Li4RaSb2 (lithium radium antimonide) (R-3m) ((0001) biaxial strain, ε = -1%) was studied in HSE, where its theoretical smallest direct gap equals 1.423 eV, its elastic strain energy equals 1.292 meV atom⁻¹ and its half-trace of the in-plane stress tensor (compression negative) equals -0.834 GPa.

Within evGW@r2SCAN, Na2AgCuTe2 (sodium silver copper telluride) (P-6m2) is found to have a theoretical smallest direct gap of 1.281 eV.

Within WC, Mg2Zn3S5 (I-4m2) is found to have a theoretical smallest direct gap of 2.578 eV.

CoI3 (cobalt iodide) (R-3) (at p = 6 GPa) was studied in HSE, where its theoretical smallest direct gap equals 1.536 eV.

Within GW (G₀W₀@HSE06), In2Al3As4Sb (Cm) (keeping the In2Al3P4Sb lattice) is found to have a theoretical smallest direct gap of 2.262 eV.

Within DD-PBE0+SOC, AlPbO3 (aluminum lead oxide) (P-31m) (keeping the AlGeO3 lattice) is found to have a theoretical smallest direct gap of 2.842 eV.

Within HSE, In3GaP3As (Amm2) (+3% biaxial strain in the (001) plane) is found to have a theoretical smallest direct gap of 0.885 eV, an elastic strain energy of 13.49 meV atom⁻¹ and a half-trace of the in-plane stress tensor (compression negative) of 2.800 GPa.

Al3Ga2Sb2As3 (Cm) was studied in HISS, where its theoretical smallest direct gap equals 1.932 eV.

BeOsSi (beryllium osmium silicide) (I4mm) was studied in GGA-PBEsol, where its theoretical smallest direct gap equals 1.478 eV.

Within HSE, zinc-blende aluminium phosphide (uniaxial strain ε = +1% along [110]) is found to have a theoretical smallest direct gap of 4.104 eV. As measured, unstrained AlP (zincblende, F-43m) has a smallest direct gap of 3.62 eV (300 K, excitonic gap, photoluminescence).

Within HSE, VCoGe (F-43m) is found to have a theoretical smallest direct gap of 2.084 eV.

Rb2Na2SeTe (P4mm) (keeping the Cs2Na2SeTe lattice) was studied in DFT-LDA, where its theoretical smallest direct gap equals 1.447 eV.

Within r2SCAN0, chalcopyrite AgGaSe2 (I-42d) is found to have a theoretical smallest direct gap of 2.299 eV. Experiment gives it a band gap of 1.7 eV (optical absorption edge).

LiFeO3 (lithium iron oxide) (R-3) was studied in HSE, where its theoretical smallest direct gap equals 2.893 eV and its maximum local spin moment equals 2.677 Bohr magnetons.

P2SSe2 (R-3m) (keeping the As2SSe2 lattice) was studied in r2SCAN+D3(BJ), where its theoretical smallest direct gap equals 0.576 eV.

Within DSH, AgAl3P2Te2 (P-4m2) is found to have a theoretical smallest direct gap of 1.774 eV.

Within r2SCANh, calcium tungsten oxide (I4_1/a) (at p = 12 GPa) is found to have a theoretical smallest direct gap of 5.357 eV.

Al4P2AsSb (Amm2) ((001) biaxial strain, ε = -0.75%) was studied in HSE, where its theoretical smallest direct gap equals 1.244 eV.

Within GW (G₀W₀@r2SCAN), Al4Se3S3 (Cm) (+1% uniaxial strain along [001], other dimensions held) is found to have a theoretical smallest direct gap of 2.845 eV.

Within DD-r2SCANH, β-TaNO (P2_1/c) is found to have a theoretical smallest direct gap of 3.463 eV. When TaNO (P21/c) is measured, the smallest direct gap is 2.67 eV (powder, optical).

ordered In0.4Al0.6Sb (R3m) was studied in r2SCANh+SOC, where its theoretical smallest direct gap equals 1.205 eV.

ThOsH6 (thorium osmium hydride) (R-3m) (at p = 6 GPa) was studied in GGA-PBEsol, where its theoretical smallest direct gap equals 2.356 eV.

MgGa4O7 (magnesium gallium oxide) (C2/c) (at p = 6 GPa) was studied in DD-r2SCANH, where its theoretical smallest direct gap equals 6.429 eV.

Cd3AsBr2Cl (Pm) (keeping the Cd3SbBr2Cl lattice) was studied in TASK, where its theoretical smallest direct gap equals 2.121 eV.